Calculated properties

Co₃Pd₃Sn₂ (R3m) | MACE-MPA-0 (machine-learned potential) | formation energy -0.1 eV atom⁻¹
Cd₂ZnTe₃ (P3m1) | PBE | D_calc 5.537 g/cm3 | average nearest-neighbor distance 2.762 angstrom | cell length a 4.558 angstrom | lattice parameter c 11.22 angstrom | Te-site bond length averaged over the 4 nearest neighbours 2.797 angstrom
PbGa₂O₄ (Cc), (001) plane strained biaxially by +1.5%, remaining dimensions unchanged | PBE | theoretical Eg^dir 3.467 eV
ordered PbS₀.₅Te₀.₂₅Se₀.₂₅ (Pm) | r2SCAN (remark: doubtful: it includes the strain energy of another functional's geometry) | formation energy -0.6 eV atom⁻¹
SnZnSeTe (P3m1) | PBEsol | hole effective mass mh* harmonically averaged over directions 0.316 m0
Gd₂Ag₃Cd₈ (I-42m) | PBE+U | net spin moment 0.0 μ_B/atom
Co₄Cu₃Al₇ (P3m1), +1.6% strain applied along the [11-20] axis | MACE-MPA-0 (machine-learned potential) | total energy per atom referenced to zero strain 1.137 meV/atom | σ_uniaxial (tensile > 0) 1.677 GPa
CdHg3STe3 (Pmm2) | r2SCAN+rVV10 | theoretical band gap 0.0 eV
ordered AlP₀.₅As₀.₅ (P3m1), -0.75% equibiaxial strain in (0001) | MACE-MPA-0+D3(BJ) (machine-learned potential) | total energy per atom referenced to zero strain 1.359 meV/atom | ⟨σ∥⟩ (tension positive) -1.371 GPa
CrSe₂ (chromium diselenide) (P-3m1) | rev-vdW-DF2 | cell length a 3.487 angstrom | lattice parameter c 5.631 angstrom | D_calc 5.878 g/cm3 | average nearest-neighbor distance 2.479 angstrom | shortest Se–neighbor distance in the first coordination shell 2.479 angstrom | maximum first-shell bond length around selenium 2.479 angstrom [expt.: a = 3.399, c = 5.915 Å (octahedral coordination)]
beta-gallium sesquiselenide | LDA | theoretical Eg^dir 0.816 eV [expt.: band gap = 1.98 eV (β, 300 K, electrical)]
WSSe, two-dimensional (2D) nanosheet, ΔL/L0 = +3% along the in-plane direction orthogonal to a shortest lattice vector, other dimensions clamped | PBE0@PBE | theoretical band gap 2.7 eV
Ba3ICl5, sheet, on the lattice of Pb3ICl5 | PBEsol (remark: doubtful) | EA 3.2 eV
hexagonal indium mononitride | HSE06 | theoretical Eg^dir 0.697 eV [expt.: band gap = 0.7 eV (wurtzite, 298 K, approximate)]
TiSnSe₄ (P-3m1), +1.5% equibiaxial strain in (0001) | LDA | volume 23 Å3/atom
AlNbSe₂Te₂ (P-6m2) | r2SCAN+D3(BJ) | D_calc 6.149 g/cm3 | average nearest-neighbor distance 2.684 angstrom | cell length a 3.642 angstrom | lattice parameter c 12.53 angstrom | Al-site bond length averaged over the 6 nearest neighbours 2.578 angstrom
ordered MoSe₁.₅Te₀.₅ (Pmm2), -0.75% equibiaxial strain in (010) | PBE+D3(BJ) | theoretical band gap 0.6 eV [expt.: MoSe1.5Te0.5 (alloy, P63/mmc): optical gap = 1.42 eV (1 layer, photoluminescence peak)]
BiSbTe₃ (P2₁/m) | MACE-MPA-0 (machine-learned potential) (remark: doubtful: it includes the strain energy of another functional's geometry) | formation energy -0.2 eV atom⁻¹
A7 elemental antimony, (10-10) plane strained biaxially by -3%, remaining dimensions unchanged | r2SCAN (remark: doubtful) | density of states within about 0.2 eV of the Fermi energy 0.084 states/eV per atom
GaAlInP₃ (P1) | PET-OMAD-S+D3(BJ) (machine-learned potential) | total energy with respect to the P3m1 configuration with 33% unlike-atom pairs -10.10 meV/atom
ZrPt₃Se₈ (P2/m) | vdW-DF (remark: doubtful: it relaxed to a cell whose proportions differ from the given one's by over 8%) | volume 26 Å3/atom
Ge2SiC (Cm) | GFN1-xTB (tight binding) | volume 17 Å3/atom
Ga₂AlPAs₂ (Imm2), +1% equibiaxial strain in (001) | GFN1-xTB (tight binding) | total energy per atom referenced to zero strain 1.276 meV/atom | ⟨σ∥⟩ (tension positive) 0.877 GPa
Zn₃S₂Te (I-4m2) | PET-OMAD-S (machine-learned potential) | incompressibility 65 GPa
MoIrSi (F-43m) | PBEsol | formation energy -0.3 eV atom⁻¹
L10 MnPd | AM05 (remark: not the ground state) | volume 14 Å3/atom [expt.: volume = 14.84 Å³/atom (diffraction)]
rock salt titanium(III) nitride (Fm-3m) | WC | density of states within about 0.2 eV of the Fermi energy 0.403 states/eV per atom | Fermi-surface average of vF 7.327 10⁵ m/s
cubic SrVO3 (Pm-3m) | PBE | D_calc 5.390 g/cm3 | average nearest-neighbor distance 2.089 angstrom | cell length a 3.859 angstrom | V-site bond length averaged over the 6 nearest neighbours 1.930 angstrom [expt.: a = 3.85 Å (polycrystal, 80% dense, 295 K, powder X-ray diffraction)]
Cu₂NBr (C2), keeping the Cu₂NCl lattice | PBE+D4 | density of states within about 0.2 eV of the Fermi energy 0.440 states/eV per atom | Fermi-surface average of vF 4.249 10⁵ m/s
Sr₄Bi₃ (I-43d), +2.4% strain applied along the [111] axis | LAK (remark: doubtful) | density of states within about 0.4 eV of the Fermi energy 0.553 states/eV per atom
Y₂SrTiO₆ (R32), under 8 GPa pressure | PBEsol | cell length a 5.739 angstrom | lattice parameter c 14.24 angstrom | D_calc 5.020 g/cm3 | average nearest-neighbor distance 2.005 angstrom | shortest Y–neighbor distance in the first coordination shell 2.108 angstrom | maximum first-shell bond length around yttrium 2.309 angstrom
InSbPAs (Pmm2), -0.75% biaxial strain in the (010) plane | PET-OMAD-S (machine-learned potential) | volume 22 Å3/atom